Computed values

Q: What does PET-OMat-S (machine-learned potential) give for monoclinic IrCoNi2Si4 (Pm)?
A: The formation energy is -0.54 eV per atom.

Task: estimate the PBE result for tetragonal SrMnPb2 (I4/mmm) (remark: not the ground state).
Answer: net magnetic moment 0.93 μB per atom

Task: estimate the AM05 result for cubic Au3Cd (Pm-3m) (remark: without LO-TO splitting).
Answer: highest zone-center phonon frequency 148 cm⁻¹

Q: What does MACE-MPA-0 (machine-learned potential) give for tetragonal Sr2TiPbO6 (P4/mmm)?
A: The shear modulus (Hill average) is 73.83 GPa, the Young's modulus (Hill average) is 186.4 GPa, the elastic constant C11 is 250.9 GPa, the elastic constant C12 is 70.73 GPa, the elastic constant C13 is 70.17 GPa and the elastic constant C33 is 254.8 GPa.

Q: What does PET-OMAD-S (machine-learned potential) give for TaNb4CN4 (P3m1) (+6.75% shear strain between [11-20] and [0001])?
A: The energy relative to the unstrained cell is 26.56 meV/atom and the shear stress is 12.30 GPa.

Q: What does r²SCAN give for orthorhombic Nb3WO8 (Cmmm)?
A: The density of states within about 0.4 eV of the Fermi level is 0.407 states/eV per atom.

Q: What does PET-OMat-S+D3(BJ) (machine-learned potential) give for orthorhombic RbOH (rubidium hydroxide) (Cmcm) ((001) plane strained biaxially by -2%)?
A: The volume is 16.6 Å³ per atom.

Task: estimate the PBEsol result for rhombohedral Ga2ScAlN4 (R3m).
Answer: density 5.785 g/cm³, mean distance to the nearest neighbour 2.106 Å, lattice constant a 3.014 Å, lattice constant c 29.28 Å and mean distance from the Ga site to its 6 nearest neighbours 2.123 Å

Task: estimate the PBE result for hexagonal WSi2 (P6222) (-1.2% biaxial strain in the (0001) plane).
Answer: lowest optical phonon at the zone centre (negative if imaginary) 153.4 cm⁻¹

Q: What does PBE give for hexagonal MgCu2VO4 (P-6m2) ((0001) plane strained biaxially by -1.5%) (remark: doubtful)?
A: The density of states within about 0.2 eV of the Fermi level is 0.191 states/eV per atom and the mean in-plane stress, positive in tension is -4.031 GPa.

Q: What does PET-MAD-S 1.6 (machine-learned potential) give for cubic BaHF (barium hydride fluoride) (F-43m)?
A: The lowest optical phonon at the zone centre (negative if imaginary) is 186.7 cm⁻¹.

Task: estimate the rev-vdW-DF2 result for Lu2CH2 (I-4m2) (on the lattice of Y2CH2).
Answer: mean electron effective mass 1.55 electron masses

Task: estimate the PBEsol result for rhombohedral Ag2Cu2Al (R3m) (+1.2% [0001] uniaxial strain).
Answer: energy relative to the unstrained cell 0.720 meV/atom

Task: estimate the r²SCAN result for cubic AlB3As4 (P-43m).
Answer: density 4.663 g/cm³, mean distance to the nearest neighbour 2.162 Å, lattice constant a 5.038 Å and mean distance from the B site to its 4 nearest neighbours 2.139 Å

Q: What does r²SCAN give for monoclinic FeCo3Zn4O8 (Cm)?
A: The largest spin moment on one atom is 3.630 μB.

Task: estimate the r²SCAN result for Heusler MnCo2Si (Fm-3m).
Answer: elastic Debye temperature 613.2 K
Measurements on it find a Debye temperature of 520 K (calorimetric, low-temperature specific heat).

Task: estimate the LAK result for tetragonal Ge2SiN4 (I-42d) (ε_biax = -2.25% in the (100) plane, all other strains zero).
Answer: computed band gap 4.08 eV

Task: estimate the LDA result for orthorhombic TiNbSi2 (Pmmm) (under uniaxial strain of +3% in the [010] direction, other dimensions fixed) (remark: without LO-TO splitting).
Answer: highest zone-center phonon frequency 381 cm⁻¹

Task: estimate the PBEsol result for monoclinic Pb2ZrSnSe6 (Cm) ([100], [010] shear strain component = +2.25%).
Answer: mean electron effective mass 0.52 electron masses

Q: What does LDA give for tetragonal Al2CoCu (P4/mmm)?
A: The computed band gap is 0.00 eV.

Q: What does r²SCAN give for 4H-zinc sulfide (P6_3mc)?
A: The volume is 19.6 Å³ per atom.
Experiment gives it a volume of 19.81 Å³/atom (4-layer polytype, diffraction).

Task: estimate the SevenNet-0 (machine-learned potential) result for CaZrO3 (P4mm) (on the lattice of PbZrO3) (remark: without LO-TO splitting).
Answer: highest zone-center phonon frequency 567 cm⁻¹

Task: estimate the PBEsol result for tetragonal Sr2HfZrO6 (I4/m).
Answer: density 6.609 g/cm³, mean distance to the nearest neighbour 2.173 Å, lattice constant a 5.726 Å, lattice constant c 8.291 Å and mean distance from the Zr site to its 6 nearest neighbours 2.086 Å

Q: What does r²SCAN give for Mn3Co3Pt2 (P4mm) (+2.4% uniaxial strain along [110]) (remark: not the ground state)?
A: The density of states within about 0.2 eV of the Fermi level is 0.557 states/eV per atom, the spin polarisation near the Fermi level is -41.64 % and the largest spin moment on one atom is 3.853 μB.

Q: What does PBE give for monoclinic In6AlN3Sb4 (Cm) (at 0.5 GPa)?
A: The density of states within about 0.4 eV of the Fermi level is 0.246 states/eV per atom.

Task: estimate the PBEsol result for tetragonal TaCrN2 (P4/mmm) ((001) plane strained biaxially by +3%).
Answer: lattice constant a 3.119 Å, lattice constant c 4.181 Å, density 10.65 g/cm³, mean distance to the nearest neighbour 2.091 Å, shortest distance from N to its first shell of neighbours 2.091 Å and longest distance from N to its first shell of neighbours 2.205 Å

Task: estimate the revTPSS result for tetragonal Cu2NiPbS4 (I-4) (-0.8% [001] uniaxial strain).
Answer: density of states within about 0.2 eV of the Fermi level 0.623 states/eV per atom

Task: estimate the revTPSS result for 1T-hafnium disulfide.
Answer: computed smallest direct gap 1.823 eV

Q: What does RPBE give for monoclinic SnSiO4 (P2_1) (remark: doubtful: it includes the strain energy of another functional's geometry)?
A: The formation energy is -1.83 eV per atom.

Task: estimate the rVV10 result for orthorhombic NiO (nickel oxide) (Pmn2_1) (cell parameters taken from SnO).
Answer: mean distance to the nearest neighbour 1.813 Å and mean distance from the Ni site to its 3 nearest neighbours 1.828 Å

Task: estimate the PBE result for α-quartz silica (P3_221) (ε_biax = +3% in the (0001) plane, all other strains zero).
Answer: lowest optical phonon at the zone centre (negative if imaginary) 33.49 cm⁻¹, mean electronic relative permittivity 2.353, long-wavelength refractive index (mean over directions) 1.534 and birefringence (extraordinary less ordinary index) -0.001
As measured, unstrained SiO2 (quartz, P3121) has a refractive index of 1.544 (optical frequencies) and a size of the birefringence of 0.0091 (single crystal, at 600 nm). As measured, unstrained SiO2 (α-quartz, P3121) has an electronic permittivity of 2.4.

Q: What does PBEsol give for tetragonal Ti5Co11 (P4mm) ((100) plane strained biaxially by +1.6%)?
A: The volume is 11.6 Å³ per atom.